## LuAg [Pm-3m]
r2SCAN results
average volume per atom: 22.1 Å³ per atom

## Ga1 N3 Sc2 [#139]
PBEsol results
average volume per atom: 10.7 Å³ per atom

## wurtzite AlN [P63mc], +4.5% biaxial strain in the (0001) plane
PBEsol on HSE06 bands + SOC results
directionally averaged electron mobility at 300 K: 517.0 cm²/(V s)
mean electron mobility in the plane of strain at 300 K: 639.0 cm²/(V s)
μ<sub>n</sub> (300 K, normal to strain plane): 273.1 cm²/(V s)
p-type carrier mobility at 300 K (orientational average): 80.67 cm²/(V s)
μ<sub>p</sub> (∥ strained plane, avg., 300 K): 53.61 cm²/(V s)
hole mobility μ<sub>h</sub> normal to the plane of strain at 300 K: 134.8 cm²/(V s)
measured: unstrained AlN (P63mc): electron mobility 425 cm²/(V s); unstrained AlN (wurtzite, P63mc): hole mobility 14 cm²/(V s) (300 K, intrinsic)

## Mg2SiO4 [Fd-3m]
LDA+U results
average volume per atom: 9.1 Å³ per atom
measured: volume 9.36 Å³/atom (diffraction)

## B1 YS
PET-OMAD-S (machine-learned potential) results
compression modulus: 96 GPa
measured: bulk modulus 96.9 GPa (single crystal, sound velocity at 30 MHz)

## zincblende InP [#216], -3% [001] uniaxial strain
PBE results
hole eff. mass (directional harmonic avg.): 0.084 m_0
strain energy: 4.007 meV per atom
uniaxial stress σ (positive in tension): -1.549 GPa
measured: unstrained InP (zincblende, F-43m): hole mass 0.6 m_e

## antifluorite Na<sub>2</sub>S
PBEsol results
average volume per atom: 22.9 Å³ per atom
measured: volume 23.39 Å³/atom (diffraction)

## Na8 O3 S1 [#221]
HSE06@PBE results
theoretical band gap E<sub>g</sub>: 3.25 eV